DFT results

Ba₂BiTaO₆ in C2/m | HSE06@PBE | calculated band gap 3.59 eV [experiment: Ba2BiTaO6 (R-3): band gap 3.2 eV (film, 40 nm, optical absorption)]
Tl₂Ga₂Se₃Te in R3m | r2SCAN+D4 | calculated gap between filled and empty levels 0.000 eV
CsRbGeF6 in F-43m, (110) surface, 9.5 Å film | PBE | surface energy 0.13 J/m2
InGa₂Al₃As₆ in P1, substitutional silicon impurity at the arsenic site (Si_As) (site 4 of 6), 1-in-12 replacement | revPBE+D3(BJ) | calculated widest gap near the Fermi level 0.612 eV | calculated gap between filled and empty levels 0.000 eV
Ga4SeS3 in P3m1, neutral Se-on-S antisite (site 1 of 3), 32-atom cell, from the pure elements | PET-OMAD-S (machine-learned potential) (remark: doubtful: it includes the strain energy of another functional's geometry) | formation energy 0.21 eV
aurostibite (AuSb₂), substitutional arsenic impurity at the antimony site (As_Sb), 1-in-16 replacement | PBE | density of states within about 0.4 eV of the Fermi level 0.426 states/eV per atom
Cd₃ZnSe₂Te₂ in P3m1, substitutional aluminum impurity at the zinc site (Al_Zn), 1-in-4 replacement | revPBE | calculated gap between filled and empty levels 0.000 eV
MgGeN₂ in P3m1, (11-20)-oriented surface, film 11.2 angstroms in thickness | PBEsol+D3 | ionization potential 4.56 eV
Hf₂TaNbC₄ in P4/mmm | PET-MAD-S 1.6 (machine-learned potential) | elastic constant C44 128.0 GPa
YLuCl₆ in C2, nanosheet, 2 ML | vdW-DF-cx | electron affinity 3.28 eV
PdPt5Ge3 in Amm2 | PET-OMAD-S (machine-learned potential) | shear modulus (Hill average) 37.64 GPa | Young's modulus (Hill average) 106.1 GPa | highest zone-centre vibration of the computed cell 250.7 cm⁻¹ | energy of mixing from Pd2Ge and Pt2Ge in the P-62m structure 1.212 meV/atom
CrVP2 in Imm2, (010) surface, 9.4 Å film | PBE (remark: doubtful) | work function 4.75 eV
TiP in P6₃/mmc, neutral hydrogen in an interstitial position (Hᵢ), 32-atom supercell | PBEsol | largest shift of a host atom 0.166 Å
Sr₃ZrHfSnO₉ in Amm2 | MACE-MPA-0 (machine-learned potential) | formation energy -3.08 eV/atom
RbAlHf2S5O in Cm, neutral S vacancy (next to 1 Al), 30-atom cell | PBE | largest shift of a host atom 0.269 Å
Na in P63/mmc | PBEsol | volume 36.3 Å³/atom [experiment: volume 37.81 Å³/atom (5 K, diffraction)]
WTaSe₄, nanosheet | PBE (remark: doubtful) | work function 5.35 eV
MoSe₂ in P6₃/mmc, substitutional phosphorus impurity at the selenium site (P_Se), 6.25% P doping, -3% biaxial strain in the (0001) plane | LAK | calculated widest gap near the Fermi level 0.596 eV | calculated gap between filled and empty levels 0.000 eV [experiment: undoped MoSe2 (2H, P63/mmc): band gap 1.09 eV]
ZrSnGeSiO₈ in Pm | PBEsol | volume 10.5 Å³/atom
GeSb2SeTe3 in R3m, sheet, 1 layer | r2SCAN+rVV10 | calculated band gap 0.43 eV
B2 TiZn, neutral zinc monovacancy (V_Zn), 32-atom supercell | PBEsol (remark: doubtful: the moment doesn't fit the electron count, so bands are partly filled on this k-mesh) | net spin moment of the cell 0.531 μB | largest spin moment on one atom 0.029 μB
Pd3Cu in I4/mmm, (100) surface, 7.6 Å film | PBEsol | density of states within about 0.2 eV of the Fermi level 1.373 states/eV per atom
BiSbSeTe₂ in R3m | PBE+D3(BJ) | volume 30.7 Å³/atom
In₃PAsSb in P3m1 | PBEsol (remark: without LO-TO splitting) | highest zone-center phonon 288 cm-1